Simulation summary

r2SCANh predicts that CdS in R3m has a calculated Eg (direct) of 2.174 eV. Experimentally, CdS (P63mc) has a band gap of 2.4 eV (295 K).
HSE06 predicts that Ba2SrLu4O9 in R32 has a calculated Eg (direct) of 4.653 eV.
WC gives ScBiO3 in C2/m a calculated Eg (direct) of 2.543 eV.
HISS gives ZrRuCoAl in F-43m (remark: doubtful: the cell isn't fully relaxed) a calculated Eg (direct) of 0.985 eV.
HSE06 gives PAuF6 in Fm-3m a calculated Eg (direct) of 3.348 eV.
HSE12 predicts that Pb2ScBiO6 in R-3 (+1.5% uniaxial strain parallel to [0001]) has a calculated Eg (direct) of 3.154 eV.
HSE06 gives CsCl-type CaSe a calculated Eg (direct) of 1.573 eV and a harmonic mean of the directional hole effective masses of 0.318 m₀. Experiment gives CaSe (Fm-3m) a smallest direct gap of 4.9 eV (at an unstated temperature).
PBEsol predicts that In2GaB2N5 in R3m has a calculated Eg (direct) of 0.463 eV.
HSE06 predicts that BaSr3Zr4O12 in P-42m (-0.5% biaxial strain in the (001) plane) has a calculated Eg (direct) of 5.181 eV.
HSE06@PBE gives Sn5Ge3O8 in P4mm (-2.4% biaxial strain in the (001) plane) a calculated Eg (direct) of 2.235 eV.
PBEsol gives ordered AuTe0.25Se0.25S1.5 in P1 a calculated Eg (direct) of 0.825 eV.
LDA predicts that Pb2LaNbO6 in C2/m has a calculated Eg (direct) of 1.921 eV.
LDA predicts that CsKLiSb in P2_1/m has a calculated Eg (direct) of 1.108 eV.
PBEsol predicts that SnSiO3 in Cmcm (remark: doubtful: the gap is so narrow that the bands may be crossed or inverted) has a calculated Eg (direct) of 0.163 eV.
HSE06 gives chalcopyrite CdSnAs2 in I-42d (-1% uniaxial strain parallel to [100]) a calculated Eg (direct) of 0.263 eV. Measurements on unstrained CdSnAs2 (I-42d) find a band gap of 0.26 eV.
LDA gives MgCdSe2 in Amm2 (+1% biaxial strain in the (100) plane, other dimensions held) a calculated Eg (direct) of 1.105 eV.
HSE06 predicts that FeP4 in C2221 has a calculated Eg (direct) of 2.156 eV and a harmonic mean of the directional hole effective masses of 0.605 m₀. In the lab, FeP4 (monoclinic, P21/c) shows a band gap of 0.32 eV (300 K, thermal gap, twice the resistivity activation energy, resistivity vs temperature).
r2SCAN predicts that NaSnF2Cl in P2_1/m has a calculated Eg (direct) of 4.081 eV.
r2SCANh gives C10H2F4O2S in P-1 a calculated Eg (direct) of 4.093 eV.
GW (G₀W₀@HSE06) predicts that KAg3ZnC6N6 in P312 has a calculated Eg (direct) of 5.162 eV.
HSE06 gives LiLa2NbO6 in P2_1/c ((001)-plane biaxial strain: -1.2%) a calculated Eg (direct) of 5.261 eV, an E_strained − E_unstrained of 2.111 meV atom⁻¹ and an average in-plane stress (σxx + σyy)/2 (tensile > 0) of -1.989 GPa.
HSE06 gives MgCu2SnSe4 in I-4 a calculated Eg (direct) of 0.986 eV.
LDA predicts that CS2 in P42/mnm (at 1.5 GPa) has a calculated Eg (direct) of 2.240 eV.
HSE06 predicts that BaBiAlS4 in C2/m has a calculated Eg (direct) of 2.339 eV.
HSE06 gives Bi2Sb4O8BrCl in I4/mmm (on the lattice of In2Sb4O8BrCl) a calculated Eg (direct) of 2.580 eV and a harmonic mean of the directional hole effective masses of 0.587 m₀.
vdW-DF-cx predicts that Rb3AlF6 in I4/mmm has a calculated Eg (direct) of 5.876 eV.
PBEsol predicts that CdHgZnSe3 in P3m1 (same cell size and shape as CdHgZnS3) has a calculated Eg (direct) of 0.196 eV.
WC gives alpha-cristobalite SiO2 in P4_12_12 (shear strain of +2.25% between the [001] and [100] directions) a calculated Eg (direct) of 5.762 eV. As measured, unstrained SiO2 (P42/mnm) has an optical gap of 8.75 eV (single crystal, 290 K, optical absorption threshold).
r2SCAN+rVV10 gives CdPb3Zn4Se8 in P3m1 a calculated Eg (direct) of 0.957 eV.
HSEsol gives SrCa2N2 in P-3m1 a calculated Eg (direct) of 2.873 eV.
LDA gives C10H6Cl2N2S2 in P-1 a calculated Eg (direct) of 2.523 eV.
r2SCAN predicts that ordered InHf0.5Zr0.5F5 in Cm (same cell size and shape as In2ZrTiF10) has a calculated Eg (direct) of 3.389 eV.